Simulation summary

formula, space group, case, theory, remark, result, lab value
Fe2TiO4, Fd-3m, -, r2SCAN, -, volume 10.8 Å³/atom, volume 11.14 Å³/atom (diffraction)
Mg5CoNi2O8, P4/mmm, -, r2SCAN, not the ground state, shear modulus (Hill average) 115.8 GPa; Young's modulus (Hill average) 286.7 GPa; elastic constant C11 341.7 GPa; elastic constant C12 113.3 GPa; elastic constant C13 102.0 GPa; elastic constant C33 322.8 GPa, -
CrB-type NbB, -, +2% (010) biaxial strain, r2SCAN, -, volume 11.8 Å³/atom, unstrained NbB (Cmcm): volume 11.39 Å³/atom (diffraction)
Pu4SeS3, Pm-3m, "+2.4% biaxial strain in the (001) plane, other dimensions held", PBEsol+SOC, -, "density of states within about 0.2 eV of the Fermi level 3.076 states/eV per atom; largest spin moment on one atom 4.848 μB; largest orbital moment on one atom, in size 2.276 μB", -
monoclinic Cu2GeS3, "Cc, #9", -2% (100) biaxial strain, GLLB-SC, -, calculated band gap 1.31 eV, "unstrained Cu2GeS3 (Cc): band gap 1.65 eV (powder, 295 K, quantum-efficiency edge)"
SiGe, P-6m2, -0.75% biaxial strain in the (10-10) plane, r2SCAN, -, electron effective mass 0.32 m_e, -
Se2S, "P21, #4", -2.4% (001) biaxial strain, r2SCAN+D3(BJ), doubtful: it relaxed to a cell whose proportions differ from the given one's by over 8%, "hole mass (harmonic mean over directions) 0.862 m_e; energy relative to the unstrained cell 2.740 meV/atom; mean in-plane stress, positive in tension -0.634 GPa", -
FeCa2N2, "C2/m, #12", -, r2SCAN, not the ground state, spin polarisation near the Fermi level -47.81 %; largest spin moment on one atom 1.718 μB, -
CuScBaSe3, "Cmcm, #63", uniaxially strained by +3% along [100], PBEsol, -, "hole mass (harmonic mean over directions) 0.387 m_e; energy relative to the unstrained cell 5.969 meV/atom; uniaxial stress, positive in tension 2.761 GPa", -
MgB2S4, "I4/m, #87", -, SevenNet-l3i5 (machine-learned potential), -, volume 17.3 Å³/atom, -
LiN3, "R-3m, #166", applied [0001]–[1-100] shear of +3.38%, PET-OMAD-S (machine-learned potential), -, energy relative to the unstrained cell -0.631 meV/atom; shear stress -0.453 GPa, -
HfIn2CdO6, "P-6m2, #187", -, r2SCAN+rVV10, -, reflectance at 589 nm 12.12 %; refractive index at 589 nm 2.054; extinction coefficient at 589 nm 0.147; refractive index at 193 nm 2.106; extinction coefficient at 193 nm 0.749, -
C6H6N2O4Se, "Cc, #9", -, HSE06+D3, -, calculated smallest direct gap 3.908 eV, -
WBaO3, "Pm-3m, #221", -, PBEsol, -, volume 13.0 Å³/atom, -
PdAg2Se, Cmcm, -2.25% biaxial strain in the (001) plane, r2SCAN, -, volume 18.4 Å³/atom, -
Cu3TiZr2, "P4/mmm, #123", -, PBEsol, -, elastic constant C13 130.3 GPa; elastic constant C33 156.4 GPa; elastic constant C44 39.69 GPa; largest spin moment on one atom 0.106 μB; Poisson's ratio (Hill average) 0.405; longitudinal speed of sound in a polycrystal 4.802 km/s, -